We ran r2SCAN on the (01-1) surface of scandium disilicate [P-1] and found that its surface energy is 1.00 J/m2.
When the (001) surface of rubidium difluorophosphate [Pnma] is calculated with r2SCAN, the surface energy is 0.13 J/m2.
We ran TASK on wurtzite ZnTe [P63mc] and found that its theoretical band gap is 2.67 eV. In the lab, ZnTe (P63mc) shows a band gap of 2.3 eV (nanostructure, micro-photoluminescence of single nanowires at room temperature).
When Cs4Sb2O5 [Cm] is calculated with r2SCAN+rVV10, the net magnetic moment is 0.00 μB/atom.